How well do first-principles methods describe Mn(N2H4)(SO4) (Pccn)?

### Volume
| source | value | notes |
|---|---|---|
| DFT-r2SCAN | 9.48 Å³/atom | calculated |
| expt. | 9.55 Å³/atom | 293 K, diffraction |